| Crystal | Space group | Case | experimental value | Functional | Remark | Result |
|---|---|---|---|---|---|---|
| trigonal Ir<sub>3</sub>Si<sub>2</sub> | P-3m1 | - | - | PET-OMAD-S (machine-learned potential) | without LO-TO splitting | ω<sub>max</sub>(Γ) 384 cm-1 |
| tetragonal Be<sub>2</sub>SSe | I-42d | - | - | PET-OMAD-S (machine-learned potential) | - | polycrystalline shear modulus in the Voigt-Reuss-Hill approximation 56.87 GPa; aggregate Young's modulus Y (VRH) 139.1 GPa; elastic modulus C<sub>11</sub> 137.6 GPa; elastic modulus C<sub>12</sub> 56.47 GPa; elastic modulus C<sub>13</sub> 57.14 GPa; elastic modulus C<sub>33</sub> 137.5 GPa |
| tetragonal Pd<sub>2</sub>PtAl | P4/mmm | - | - | LDA | - | E<sub>f</sub> -0.58 eV atom⁻¹ |
| tetragonal Mg<sub>3</sub>Hf<sub>2</sub>Ru | P4/mmm | - | - | TM | - | E<sub>f</sub> -0.15 eV atom⁻¹ |
| monoclinic Al<sub>4</sub>SnO<sub>8</sub> | C2/m | - | - | r2SCAN | - | low-frequency dielectric constant 8.2 |
| gray tin (Sn) | - | uniaxial strain ∥ [001]: -0.8% | unstrained Sn (α, Fd-3m): density 5.76 g/cm³ (293 K) | r2SCAN | - | ρ<sub>calc</sub> 5.581 g/cc; avg. NN distance r<sub>NN</sub> 2.841 Å; shortest Sn nearest-neighbour distance 2.841 Å; maximum first-shell Sn–neighbour separation r<sub>max</sub> 2.841 Å; mean strain normal to the load axis 0.261 % |
| tetragonal HfNbInAl | P4mm | - | - | r2SCAN | - | electronic DOS in a window of about ±0.2 eV centered on the Fermi energy 0.423 states/eV per atom; ⟨v<sub>F</sub>⟩ 4.463 10⁵ m/s; orientationally averaged unscreened plasma frequency 4.050 eV; in-plane Drude plasma frequency 4.348 eV; direction-averaged ρλ 17.26 10⁻¹⁶ Ω m²; ρ<sub>0λ</sub> within the basal plane 14.43 10⁻¹⁶ Ω m² |
| epsilon-FeSi-type NiSi | - | uniaxial strain ∥ [111]: -2.4% | unstrained NiSi (Pnma): band gap 0 eV (metallic, no gap) | LDA | - | calculated band gap E<sub>g</sub> 0.00 eV |
| Ca6S5Se | C2/m | -1% uniaxial strain along [100] | - | vdW-DF3-opt2 | - | calculated band gap E<sub>g</sub> 2.12 eV |
| tetragonal PdAu<sub>2</sub>Zn | I-4m2 | - | - | BEEF-vdW | - | ρ<sub>0λ</sub> within the basal plane 14.43 10⁻¹⁶ Ω m²; ρλ along the c-axis 7.849 10⁻¹⁶ Ω m² |
| MoZn2Al | P4/mmm | - | - | HSE06 | - | calculated band gap E<sub>g</sub> 0.00 eV |
| orthorhombic Ti<sub>3</sub>Nb | Cmcm | - | - | r2SCAN | - | ρ<sub>calc</sub> 5.639 g/cc; avg. NN distance r<sub>NN</sub> 2.785 Å; unit-cell edge length a 7.286 Å; lattice constant b 8.604 Å; lattice parameter c 4.443 Å; average Ti-site bond length (8 nearest neighbors) 2.864 Å |
| orthorhombic SiO<sub>2</sub> | C222<sub>1</sub> | uniaxial strain ∥ [001]: +1.5% | unstrained SiO2 (quartz, P3121): band gap 9.0 eV (approximate) | TASK | - | calculated band gap E<sub>g</sub> 8.70 eV |
| rhombohedral MgTe | R3m | - | - | PET-OMAD-S (machine-learned potential) | - | elastic modulus C<sub>44</sub> 9.64 GPa; ν<sub>VRH</sub> 0.369; polycrystalline longitudinal sound velocity 3.708 km s⁻¹; polycrystalline transverse sound velocity 1.687 km s⁻¹; Debye characteristic temperature from elastic data 175.9 K |
| monoclinic BaSe<sub>2</sub>Te | Cc | - | - | LDA | doubtful: it relaxed to a cell whose proportions differ from the given one's by over 8% | mean atomic volume 32.5 Å3/atom |
| RuCo3Al4 | P4/mmm | - | - | PBEsol | - | electronic DOS in a window of about ±0.2 eV centered on the Fermi energy 0.388 states/eV per atom |
| tetragonal TaRu<sub>3</sub>In<sub>2</sub> | P4/mmm | - | - | HSE06 | without LO-TO splitting | ω<sub>max</sub>(Γ) 246 cm-1 |
| monoclinic Cs<sub>4</sub>AuHCl<sub>2</sub> | P2/m | - | - | HSE06 | - | frequency of the lowest Γ-point optical mode (negative values denote imaginary frequencies) 24.50 cm-1 |
| orthorhombic SnSi<sub>4</sub> | Imma | - | - | r2SCAN | - | B<sub>0</sub> 82 GPa |
| hexagonal Ti<sub>4</sub>Al<sub>3</sub> | P6/mmm | - | - | LDA | - | E<sub>f</sub> -0.37 eV atom⁻¹ |
| orthorhombic V<sub>2</sub>Ru<sub>2</sub>Pt<sub>3</sub>Au | Fmmm | - | - | r2SCAN | doubtful: the cell and its end members may not have kept one structure | enthalpy of mixing ΔH<sub>mix</sub> from the P4/mmm end members VRuPt<sub>2</sub> and VRuAu<sub>2</sub> 31.88 meV atom⁻¹ |
| orthorhombic InGaTe<sub>3</sub> | Cmc2<sub>1</sub> | - | - | rVV10 | - | mean atomic volume 33.5 Å3/atom |
| tetragonal In<sub>4</sub>GaAs<sub>5</sub> | I-4 | in the unit cell of In<sub>4</sub>GaP<sub>5</sub> | unstrained In0.8Ga0.2As (alloy, F-43m): highest zone-centre phonon 250 cm⁻¹ (far-infrared reflectivity) | r2SCAN | without LO-TO splitting | ω<sub>max</sub>(Γ) 286 cm-1 |
| Ti6Si2P | P-62m | on the lattice of Ti6Ga2P | - | r2SCAN | - | electrical resistivity at 300 K 34.1 μΩ cm |
| SrBi2O4 | C2/m | - | - | rVV10 | - | calculated band gap E<sub>g</sub> 2.30 eV |
| rhombohedral KLuIn<sub>2</sub>Br<sub>6</sub> | R3 | - | - | HSE06 | - | elastic modulus C<sub>13</sub> 8.67 GPa; elastic modulus C<sub>33</sub> 11.51 GPa; elastic modulus C<sub>44</sub> 5.12 GPa; ν<sub>VRH</sub> 0.372; polycrystalline longitudinal sound velocity 2.012 km s⁻¹; polycrystalline transverse sound velocity 0.908 km s⁻¹ |
| rock-salt InSb | - | - | InSb (zinc blende, F-43m): density 5.789 g/cm³ | PBEsol | - | unit-cell edge length a 6.034 Å; ρ<sub>calc</sub> 7.152 g/cc; avg. NN distance r<sub>NN</sub> 3.017 Å; average distance between Sb and its 6 nearest neighbours 3.017 Å |
| rhombohedral In<sub>5</sub>AlN<sub>6</sub> | R3 | - | - | r2SCAN | - | frequency of the lowest Γ-point optical mode (negative values denote imaginary frequencies) 92.92 cm-1 |
| rhombohedral GeTe | - | uniaxial strain ∥ [11-20]: +2% | GeTe (rhombohedral, R3m): thermal conductivity 8 W/(m K) (300 K, total, p-type with high carrier concentration); unstrained GeTe (R3m): thermal conductivity 7 W/(m K) (300 K) | PBEsol | - | frequency of the lowest Γ-point optical mode (negative values denote imaginary frequencies) 57.85 cm-1; κ<sub>l</sub>,avg (300 K) 3.461 W m-1 K-1; κ<sub>L</sub> perpendicular to c at room temperature 3.757 W m-1 K-1; κ<sub>ph</sub> ∥ c at room temperature 2.868 W m-1 K-1; average lattice thermal conductivity of the isotopically pure crystal at room temperature 3.531 W m-1 K-1 |
| cubic BaSrPb | F-43m | - | - | r2SCAN | - | mean atomic volume 47.4 Å3/atom |
| monoclinic GaAl<sub>3</sub>As<sub>2</sub>PSb | Cm | - | - | PBEsol | - | B<sub>0</sub> 69 GPa |
| SrOsRuO6 | P312 | - | - | MACE-MPA-0 (machine-learned potential) | without LO-TO splitting | ω<sub>max</sub>(Γ) 584 cm-1 |